* HfNbInC (hafnium niobium indium carbide) [P$\bar{3}$m1]: the Boltzmann equation for a metal (on r2SCAN's electron-phonon coupling, with PBEsol's spin-orbit correction) electron MFP at 300 K (r²SCAN, incl. SOC correction if any) 11.5 nm, intrinsic (phonon-limited) resistivity ρ$_{e}$-ph at T = 300 K (r²SCAN plus SOC correction, if any) 36.98 μΩ cm, r2SCAN resistivity of a square wire of width 8 nm at 300 K, including any spin-orbit correction 56.9 μΩ cm, Drude relaxation time at 300 K (r2SCAN, with any spin-orbit correction) 20.7 fs, maximum-to-minimum directional resistivity ratio 2.26, phonon-limited resistivity along the most conductive direction at 300 K 30.10 μΩ cm
* Pt$_{7}$Sb (platinum antimonide) [Fm$\bar{3}$m]: the Boltzmann equation for a metal (on r2SCAN's electron-phonon coupling, with PBEsol's spin-orbit correction) electron MFP at 300 K (r²SCAN, incl. SOC correction if any) 2.6 nm, intrinsic (phonon-limited) resistivity ρ$_{e}$-ph at T = 300 K (r²SCAN plus SOC correction, if any) 70.98 μΩ cm, r2SCAN resistivity of a square wire of width 8 nm at 300 K, including any spin-orbit correction 83.4 μΩ cm, Drude relaxation time at 300 K 6.92 fs, ρ$_{max}$/ρ$_{min}$ over directions (r2SCAN, SOC-corrected where applicable) 1.00, phonon-limited resistivity at 300 K along the most conductive direction (r2SCAN, with any spin-orbit correction) 70.98 μΩ cm
* Mo$_{2}$Si (molybdenum silicide) [I4/mcm]: phonons alone in r2SCAN, at 300 K electron MFP at 300 K (r²SCAN, incl. SOC correction if any) 3.1 nm, ρ$_{ph}$(300 K) 34.52 μΩ cm
* Nb$_{2}$SnB (niobium tin boride) [P6$_{3}$/mmc]: the Boltzmann equation for a metal (on r2SCAN's electron-phonon coupling, with PBEsol's spin-orbit correction) electron MFP at 300 K (r²SCAN, incl. SOC correction if any) 7.1 nm, intrinsic (phonon-limited) resistivity ρ$_{e}$-ph at T = 300 K (r²SCAN plus SOC correction, if any) 22.36 μΩ cm, r2SCAN resistivity of a square wire of width 8 nm at 300 K, including any spin-orbit correction 32.2 μΩ cm, Drude relaxation time at 300 K 10.1 fs, ρ$_{max}$/ρ$_{min}$ over directions (r2SCAN, SOC-corrected where applicable) 1.50, phonon-limited resistivity at 300 K along the most conductive direction (r2SCAN, with any spin-orbit correction) 19.89 μΩ cm
* Ti5Sn2C3 [R-3m]: the Boltzmann equation for a metal (on r2SCAN's electron-phonon coupling, with PBEsol's spin-orbit correction) electron MFP at 300 K (r²SCAN, incl. SOC correction if any) 11.4 nm, ρ$_{ph}$(300 K) 15.21 μΩ cm, r2SCAN resistivity of a square wire of width 8 nm at 300 K, including any spin-orbit correction 23.3 μΩ cm, Drude relaxation time at 300 K (r2SCAN, with any spin-orbit correction) 19.7 fs, ρ$_{max}$/ρ$_{min}$ over directions (r2SCAN, SOC-corrected where applicable) 3.81, phonon-limited resistivity at 300 K along the most conductive direction (r2SCAN, with any spin-orbit correction) 11.47 μΩ cm
* A15 Mo3Al [Pm-3n]: phonons alone in r2SCAN, at 300 K electron MFP at 300 K (r²SCAN, incl. SOC correction if any) 7.3 nm, intrinsic (phonon-limited) resistivity ρ$_{e}$-ph at T = 300 K (r²SCAN plus SOC correction, if any) 21.40 μΩ cm
* Nd1 Pd3 Se4 [No. 223]: phonons alone in r2SCAN, at 300 K electron MFP at 300 K (r²SCAN, incl. SOC correction if any) 5.5 nm, intrinsic (phonon-limited) resistivity ρ$_{e}$-ph at T = 300 K (r²SCAN plus SOC correction, if any) 86.99 μΩ cm
* Zr$_{4}$AlGe$_{7}$ (zirconium aluminum germanide) [I$\bar{4}$m2]: phonons alone in r2SCAN, at 300 K electron MFP at 300 K (r²SCAN, incl. SOC correction if any) 13.9 nm, ρ$_{ph}$(300 K) 28.34 μΩ cm
* ScHf3N [Pmn21]: the Boltzmann equation for a metal (on r2SCAN's electron-phonon coupling, with PBEsol's spin-orbit correction) electron MFP at 300 K (r²SCAN, incl. SOC correction if any) 2.5 nm, ρ$_{ph}$(300 K) 126.21 μΩ cm, r2SCAN resistivity of a square wire of width 8 nm at 300 K, including any spin-orbit correction 107.4 μΩ cm, Drude relaxation time at 300 K (r2SCAN, with any spin-orbit correction) 11.9 fs, ρ$_{max}$/ρ$_{min}$ over directions (r2SCAN, SOC-corrected where applicable) 2.24, phonon-limited resistivity at 300 K along the most conductive direction (r2SCAN, with any spin-orbit correction) 88.40 μΩ cm
* Nb$_{3}$Se$_{4}$ (niobium selenide) [P6$_{3}$/m]: phonons alone in r2SCAN, at 300 K electron MFP at 300 K (r²SCAN, incl. SOC correction if any) 1.3 nm, intrinsic (phonon-limited) resistivity ρ$_{e}$-ph at T = 300 K (r²SCAN plus SOC correction, if any) 393.27 μΩ cm
* TiGe (titanium germanide) [Pnma]: phonons alone in r2SCAN, at 300 K electron MFP at 300 K (r²SCAN, incl. SOC correction if any) 15.3 nm, ρ$_{ph}$(300 K) 30.22 μΩ cm; vs experiment: resistivity = 152.2 μΩ cm (298 K)
* LaSc$_{2}$S$_{4}$ (lanthanum scandium sulfide) [Cmcm]: phonons alone in r2SCAN, at 300 K electron MFP at 300 K (r²SCAN, incl. SOC correction if any) 4.7 nm, intrinsic (phonon-limited) resistivity ρ$_{e}$-ph at T = 300 K (r²SCAN plus SOC correction, if any) 81.56 μΩ cm
* Hf$_{3}$GaC$_{2}$ (hafnium gallium carbide) [P6$_{3}$/mmc]: the Boltzmann equation for a metal (on r2SCAN's electron-phonon coupling, with PBEsol's spin-orbit correction) electron MFP at 300 K (r²SCAN, incl. SOC correction if any) 11.5 nm, intrinsic (phonon-limited) resistivity ρ$_{e}$-ph at T = 300 K (r²SCAN plus SOC correction, if any) 22.18 μΩ cm, r2SCAN resistivity of a square wire of width 8 nm at 300 K, including any spin-orbit correction 29.6 μΩ cm, Drude relaxation time at 300 K 15.2 fs, ρ$_{max}$/ρ$_{min}$ over directions (r2SCAN, SOC-corrected where applicable) 6.27, phonon-limited resistivity at 300 K along the most conductive direction (r2SCAN, with any spin-orbit correction) 15.96 μΩ cm
* intermetallic LiBa$_{2}$Pd [P6$_{3}$/mmc]: phonons alone in r2SCAN, at 300 K electron MFP at 300 K (r²SCAN, incl. SOC correction if any) 3.2 nm, ρ$_{ph}$(300 K) 79.51 μΩ cm
* Ti3GaN [Cmcm]: phonons alone in r2SCAN, at 300 K electron MFP at 300 K (r²SCAN, incl. SOC correction if any) 4.6 nm, intrinsic (phonon-limited) resistivity ρ$_{e}$-ph at T = 300 K (r²SCAN plus SOC correction, if any) 30.13 μΩ cm
* B1 Hf4 N3 [Pm$\bar{3}$m]: the Boltzmann equation for a metal (on r2SCAN's electron-phonon coupling, with PBEsol's spin-orbit correction) electron MFP at 300 K (r²SCAN, incl. SOC correction if any) 6.3 nm, ρ$_{ph}$(300 K) 22.55 μΩ cm, r2SCAN resistivity of a square wire of width 8 nm at 300 K, including any spin-orbit correction 33.5 μΩ cm, Drude relaxation time at 300 K (r2SCAN, with any spin-orbit correction) 6.8 fs, ρ$_{max}$/ρ$_{min}$ over directions (r2SCAN, SOC-corrected where applicable) 1.00, phonon-limited resistivity at 300 K along the most conductive direction (r2SCAN, with any spin-orbit correction) 22.55 μΩ cm
* V$_{3}$N$_{2}$ (vanadium nitride) [R$\bar{3}$c]: phonons alone in r2SCAN, at 300 K electron MFP at 300 K (r²SCAN, incl. SOC correction if any) 2.3 nm, intrinsic (phonon-limited) resistivity ρ$_{e}$-ph at T = 300 K (r²SCAN plus SOC correction, if any) 54.77 μΩ cm
* CsCl-type OsAl: the Boltzmann equation for a metal (on r2SCAN's electron-phonon coupling, with PBEsol's spin-orbit correction) electron MFP at 300 K (r²SCAN, incl. SOC correction if any) 8.0 nm, intrinsic (phonon-limited) resistivity ρ$_{e}$-ph at T = 300 K (r²SCAN plus SOC correction, if any) 8.09 μΩ cm, r2SCAN resistivity of a square wire of width 8 nm at 300 K, including any spin-orbit correction 14.7 μΩ cm, Drude relaxation time at 300 K (r2SCAN, with any spin-orbit correction) 9.8 fs, ρ$_{max}$/ρ$_{min}$ over directions (r2SCAN, SOC-corrected where applicable) 1.00, phonon-limited resistivity at 300 K along the most conductive direction (r2SCAN, with any spin-orbit correction) 8.09 μΩ cm
* intermetallic CaNi$_{2}$Al [P6$_{3}$/mmc]: phonons alone in r2SCAN, at 300 K electron MFP at 300 K (r²SCAN, incl. SOC correction if any) 9.1 nm, ρ$_{ph}$(300 K) 10.93 μΩ cm
* Ti4AgIn [Cmmm]: phonons alone in r2SCAN, at 300 K electron MFP at 300 K (r²SCAN, incl. SOC correction if any) 6.8 nm, ρ$_{ph}$(300 K) 35.05 μΩ cm
* γ-CuTi-type TiAg: phonons alone in r2SCAN, at 300 K electron MFP at 300 K (r²SCAN, incl. SOC correction if any) 19.0 nm, intrinsic (phonon-limited) resistivity ρ$_{e}$-ph at T = 300 K (r²SCAN plus SOC correction, if any) 10.38 μΩ cm
* orthorhombic RuB$_{2}$: phonons alone in r2SCAN, at 300 K electron MFP at 300 K (r²SCAN, incl. SOC correction if any) 8.9 nm, ρ$_{ph}$(300 K) 28.36 μΩ cm; vs experiment: resistivity = 22.5 μΩ cm (orthorhombic layered, puckered boron honeycomb, 315 K, electrical transport)
* LaCuSb$_{2}$ (lanthanum copper antimonide) [P4/nmm]: the Boltzmann equation for a metal (on r2SCAN's electron-phonon coupling, with PBEsol's spin-orbit correction) electron MFP at 300 K (r²SCAN, incl. SOC correction if any) 5.3 nm, intrinsic (phonon-limited) resistivity ρ$_{e}$-ph at T = 300 K (r²SCAN plus SOC correction, if any) 44.80 μΩ cm, r2SCAN resistivity of a square wire of width 8 nm at 300 K, including any spin-orbit correction 54.0 μΩ cm, Drude relaxation time at 300 K (r2SCAN, with any spin-orbit correction) 5.4 fs, ρ$_{max}$/ρ$_{min}$ over directions (r2SCAN, SOC-corrected where applicable) 12.73, phonon-limited resistivity at 300 K along the most conductive direction (r2SCAN, with any spin-orbit correction) 31.04 μΩ cm
* intermetallic ZrCu$_{2}$Cd [Fm$\bar{3}$m]: phonons alone in r2SCAN, at 300 K electron MFP at 300 K (r²SCAN, incl. SOC correction if any) 10.0 nm, intrinsic (phonon-limited) resistivity ρ$_{e}$-ph at T = 300 K (r²SCAN plus SOC correction, if any) 16.56 μΩ cm